Computed values

Task: estimate the r²SCAN+rVV10 result for orthorhombic F6NbPb2Sc [Amm2].
Answer: heat of formation -2.59 eV per atom

Task: estimate the GGA-PBEsol result for rhombohedral FeO3Sb [R3c] (remark: doubtful).
Answer: hole conductivity effective mass (directional harmonic mean) 4.251 mₑ

Task: estimate the GGA-PBE result for In2Ga2SeTe3 [Fmm2].
Answer: softest optical mode frequency at q = 0 (negative if unstable) -39.20 cm^-1

Task: estimate the HSE06 hybrid DFT result for a sheet of TiSSe (remark: doubtful: this k-mesh is coarse for a metal).
Answer: WF 5.16 eV

Task: estimate the GGA-PBE result for hexagonal GeW [P-6m2].
Answer: near-Fermi-level density of states (DOS, window half-width ≈ 0.2 eV) 0.296 states/eV per atom and Fermi velocity averaged over the Fermi surface 4.813 10⁵ m/s

Task: estimate the MACE-MPA-0 (machine-learned potential) result for tetragonal Al2Mn2PbSn [P4mm].
Answer: bulk modulus B0 66 GPa

Q: What does GGA-PBE give for monoclinic O5SnW [Pm] (-1.6% (001) biaxial strain) (remark: doubtful)?
A: The electron effective mass m* is 0.73 mₑ.

Task: estimate the GGA-PBE result for tetragonal K3NbO8 [I-42m].
Answer: electron effective mass m* 2.48 mₑ

Task: estimate the rev-vdW-DF2 result for monoclinic C5Si3 [Cm] (in the Ge3C5 lattice).
Answer: hole conductivity effective mass (directional harmonic mean) 0.756 mₑ

Task: estimate the SevenNet-l3i5 (machine-learned potential) result for monoclinic FeO6RuSc2 [C2/m].
Answer: softest optical mode frequency at q = 0 (negative if unstable) -248.7 cm^-1

In experiments on unstrained AgCl (Fm-3m), the volume is 21.33 Å³/atom (diffraction).
Q: What does MACE-MPA-0 (machine-learned potential) give for rock-salt AgCl [Fm-3m] (+3% biaxial strain in the (110) plane)?
A: The average volume per atom is 22.6 A^3/atom.

Q: What does GGA-PBE give for cubic RuSi [F-43m]?
A: The E − E(P213) is 922.3 meV atom⁻¹.

Q: What does EAM (force field) give for L12 Fe3Ni [Pm-3m] (at 3 GPa)?
A: The average volume per atom is 11.3 A^3/atom.

In the lab, NTi (Fm-3m) shows a volume of 9.51 Å³/atom (diffraction).
Q: What does revPBE give for rock-salt NTi [Fm-3m]?
A: The average volume per atom is 9.7 A^3/atom.

Task: estimate the GGA-PBE result for trigonal As2CaO6 [P-31m].
Answer: electron effective mass m* 0.46 mₑ

Q: What does GGA-PBEsol give for tetragonal Ge2PbSn [P-4m2] (-1% [001] uniaxial strain)?
A: The E(ε) − E(0) is 0.471 meV atom⁻¹ and the longitudinal stress in uniaxial tension (+) or compression (−) is -0.469 GPa.